TaVC2 (P4/mmm), neutral Ta vacancy, 32-atom supercell by r²SCAN => density of states within about 0.4 eV of the Fermi energy 0.405 states/eV per atom
InGaAs2 (Cm), (010) surface, 6.3 Å film by PBE => IP 4.96 eV
β-silicon nitride, neutral N vacancy (site 2 of 2), N-rich environment, 28 atoms per supercell by SevenNet-l3i5 (machine-learned potential) => defect formation enthalpy ΔH_f 5.10 eV
MoCoNi3Si7 (R3m), neutral interstitial Co, 36-atom supercell by r²SCAN => density of states within about 0.4 eV of the Fermi energy 0.353 states/eV per atom
TiWAgCu2 (I4mm), (110) surface, 3.8 Å film by PET-OMat-S (machine-learned potential) => surface energy 1.59 J/m²
L10 AuAg by PW91 => formation energy -0.06 eV atom⁻¹; vs lab value: Ag0.5Au0.5 (alloy, Fm-3m): formation enthalpy = -0.95 kcal/mol (solid solution)
LaPd2Sb2 (P4/nmm), (100) facet, 9.3 Å thick layer by r²SCAN (remark: doubtful: it includes the strain energy of another functional's geometry) => surface energy 0.77 J/m²
HfNi2Si2 (I4/mmm) by MACE-MPA-0 (machine-learned potential) => volume per atom 13.6 A^3/atom
WMo2Si6 (C222), (001) facet, 19.7 Å thick layer by PBE (remark: doubtful: it includes the strain energy of another functional's geometry) => surface energy 1.94 J/m²
Ca2Au2Pb (P4/mbm) by PBE+D3(BJ) => density of states within about 0.2 eV of the Fermi energy 0.392 states/eV per atom
ordered W0.5Mo0.5N (P-6m2), (11-20) facet, 8.5 Å thick layer by r2SCAN+rVV10 (remark: doubtful: it includes the strain energy of another functional's geometry) => surface energy 2.32 J/m²
potassium triselenide (K2Se3) (Cmc2_1), (110) facet, 6.0 Å thick layer by HSE06@PBE => CBM depth below vacuum 2.47 eV
PbSiGe2 (R3m) by PET-OMat-S (machine-learned potential) => lowest Γ-point phonon frequency excluding acoustic modes (imaginary reported as negative) 39.89 cm-1
vanadium disulfide (VS2) (P-3m1), atomically thin sheet, N = 3 layers by PBE+D3(BJ) => cleaving energy 0.63 J/m²
ordered Hf0.25Zr0.25Ti0.5Si2 (Cm), Ta-on-Ti substitution, 12.5% Ta doping by PBEsol => density of states within about 0.4 eV of the Fermi energy 0.315 states/eV per atom
ordered AlAs0.5Sb0.5 (P3m1), (11-20) facet, 8.4 Å thick layer by PBE (remark: doubtful: it includes the strain energy of another functional's geometry) => surface energy 0.50 J/m²
WGeSi (I4mm), (110) facet, 7.0 Å thick layer by optB86b-vdW => electron work function 4.56 eV
CuAl2-type Ta2Ni, (101) facet, 9.6 Å thick layer by optB88-vdW => electron work function 4.01 eV
ordered Hf0.6Zr0.4S1.8Se0.2 (Cm) by rVV10 => formation energy -1.66 eV atom⁻¹
HgFeAl4S8 (F-43m), neutral S vacancy (next to 3 Al and 1 Fe), 28-atom supercell by PBEsol => mean radial shift ⟨Δr⟩ of the defect's first neighbours (negative if inward) 0.340 Å, largest displacement of a host atom 0.554 Å
hexagonal GST-147 (P-3m1), neutral Te vacancy (site 3 of 4), 36-atom supercell by HSE06@PBE => computed highest occupied to lowest unoccupied eigenvalue gap 0.183 eV
CoPtSi4 (R-3m), neutral Co-on-Pt antisite, 24-atom cell by PBEsol => mean radial shift ⟨Δr⟩ of the defect's first neighbours (negative if inward) -0.126 Å, largest displacement of a host atom 0.139 Å
tungstenite (tungsten disulfide) (P6_3/mmc), atomically thin sheet, N = 3 layers by LDA (VWN) => computed band gap E_g 1.16 eV; vs lab value: WS2 (P63/mmc): optical gap = 1.98 eV (nanostructure, 1 layer, room-temperature photoluminescence)
TaCu (P-6m2), (11-20) facet, 7.0 Å thick layer by PBE => electron work function 3.76 eV
Al2ClF5 (I4/mmm) by SevenNet-l3i5 (machine-learned potential) => volume per atom 13.6 A^3/atom
ordered Ga0.6Al0.4P0.6As0.4 (Imm2), (100) facet, 3.9 Å thick layer by PBEsol => average nearest-neighbor distance 2.317 Å, height difference between the highest and lowest nuclei in the film 2.986 Å, min. internuclear distance 2.278 Å
ordered Hf0.5Zr0.5O2 (Pmmn), Ta-on-Zr substitution, substituted fraction x = 1/8 by PBEsol (remark: doubtful: the moment doesn't fit the electron count, so bands are partly filled on this k-mesh) => total spin magnetic moment of the cell 0.875 μB, largest single-site spin moment (m_max) 0.290 μB
CoAg (R-3m), (10-10) surface, 3.9 Å film by BLYP => density of states within about 0.2 eV of the Fermi energy 1.652 states/eV per atom, spin polarization near the Fermi level -81.87 %, largest single-site spin moment (m_max) 1.916 μB
Mg3Cd3Te5S (P31m) by PBE => volume per atom 33.2 A^3/atom
SrPtSi (P2_13), (001) facet, 6.5 Å thick layer by PBEsol => density of states within about 0.2 eV of the Fermi energy 0.445 states/eV per atom
α-cristobalite SiO2 (P43212), (001) surface, 5.3 Å film by HSE06 => CBM depth below vacuum 4.16 eV; vs lab value: SiO2 (amorphous): electron affinity = 0.9 eV (300 K, approximate)
K2ZnCdO3 (P21) by MACE-MPA-0 (machine-learned potential) => bulk elastic modulus 54 GPa